L10 CoPt (P4/mmm) by HSE03 -> atomic volume 14 Å³ per atom [expt.: volume 13.34 Å³/atom (diffraction)]
YPdGa (P-62m), -2.4% (0001) biaxial strain by AM05 (remark: doubtful) -> N(E) within ~0.2 eV of EF 0.688 states/eV per atom
MnAuPd (I4mm) by PBEsol+DMFT (remark: not the ground state) -> largest long-lived d-shell local moment in the paramagnetic state 3.890 μ_B, instantaneous d-shell moment (maximum over sites) 3.984 μ_B
Ge2Si11C (Imm2), (100)-plane biaxial strain: +2.4%, cell clamped out of plane by r2SCAN -> average nearest-neighbour interatomic distance 2.317 Å, smallest first-neighbour distance of carbon 2.134 Å, first-shell C bond distance (max.) 2.175 Å
Mg4In3Sn (P4/mmm) by HSE12s -> theoretical band gap 0.0 eV
GdAsSO2 (Cm) by r2SCAN -> magnetic moment 1.4 μ_B/atom
Sn2PtSe6 (C2/m) by rev-vdW-DF2 -> atomic volume 24 Å³ per atom
Ba2GaFe3O8 (P3) by r2SCAN (remark: not the ground state) -> atomic volume 16 Å³ per atom
krypton (R-3m) by PET-OMat-S+D3(BJ) (machine-learned potential) -> G_VRH 1.01 GPa, isotropic Young's modulus in the Voigt–Reuss–Hill (VRH) scheme 2.78 GPa, energy relative to fcc 0.09 meV/atom, ν_VRH 0.384
rhombohedral S (R-3), at 0.5 GPa by rev-vdW-DF2 -> average electron effective mass 0.73 mₑ
Au2AgSn4 (R-3m), at a pressure of 4.5 GPa by LDA -> N(E) within ~0.2 eV of EF 0.388 states/eV per atom
InGa6Sb7 (R3m) by HSE06 -> theoretical minimum direct band gap 0.436 eV
Ba2AgAl2O6 (C2/m) by r2SCAN -> E_f -2.6 eV/atom
triclinic magnesium pyrovanadate by HSE06 -> first-shell V bond distance (max.) 1.803 Å
lithium hexafluoroplumbate(IV) (P-31m) by BLYP -> G_VRH 27.34 GPa, isotropic Young's modulus in the Voigt–Reuss–Hill (VRH) scheme 69.01 GPa, elastic constant C11 80.21 GPa, elastic constant C12 26.58 GPa, elastic constant C13 35.16 GPa
Cd2BiSbO6 (R-3) by MACE-MPA-0 (machine-learned potential) -> E_f -1.4 eV/atom
Hf3Zr2VN6 (P3m1) by PET-OMAD-S (machine-learned potential) -> G_VRH 137.2 GPa, isotropic Young's modulus in the Voigt–Reuss–Hill (VRH) scheme 348.2 GPa, elastic constant C11 455.2 GPa, elastic constant C12 152.2 GPa, elastic constant C13 140.8 GPa, elastic constant C33 476.4 GPa
Cu6Sn (R-3m) by SOGGA -> theoretical band gap 0.0 eV
Ca2PdAu3Al2 (P3m1) by PBEsol -> E_f -0.7 eV/atom
ordered Cd0.2Zn0.8Se0.6Te0.4 (Cm) by PBEsol -> G_VRH 23.40 GPa, isotropic Young's modulus in the Voigt–Reuss–Hill (VRH) scheme 61.52 GPa, ν_VRH 0.315, speed of sound (longitudinal, polycrystalline) 3.918 km s⁻¹, polycrystalline transverse sound velocity 2.037 km s⁻¹
LiBiS (P2_1/m) by vdW-DF2 -> atomic volume 27 Å³ per atom
BNH2 (P43212) by HSE06+D3(BJ) -> atomic volume 9 Å³ per atom [expt.: volume 10.14 Å³/atom (diffraction)]
TaTi4S7Se3 (P3m1) by SCAN -> N(E) within ~0.4 eV of EF 0.326 states/eV per atom
PdAg2CuIn2 (P3m1) by SOGGA -> E_f -0.2 eV/atom
Hf2Ag2ZnF14 (C2/m) by r2SCAN -> atomic volume 14 Å³ per atom
NaCdF3 (R3c) by PBEsol -> median optical transition energy 11.14 eV
C10H10F6ClN2P (C2/m), shear strain of +4.5% between the [100] and [010] directions by rVV10 (remark: doubtful: the differences between the cells may be largely numerical noise or rounding) -> theoretical band gap 4.2 eV
ordered Rb0.5K0.5PbAs (P3m1) by M06-SX -> theoretical minimum direct band gap 0.887 eV
Cu2ZnGeS2Te2 (C2) by r2SCAN -> atomic volume 23 Å³ per atom
RbIBr6 (R-3m) by PBEsol -> E_f -0.7 eV/atom
TiAg (Pm-3m) by PBEsol+SOC -> N(E) within ~0.2 eV of EF 0.968 states/eV per atom, max. atomic spin moment ms 0.684 μ_B, largest absolute orbital contribution to an atom's magnetic moment 0.003 μ_B
ZrTaSTe3 (P3m1), -3% (0001) biaxial strain by r²SCAN+D3(BJ) -> N(E) within ~0.2 eV of EF 0.587 states/eV per atom, average in-plane stress (tensile positive) -3.298 GPa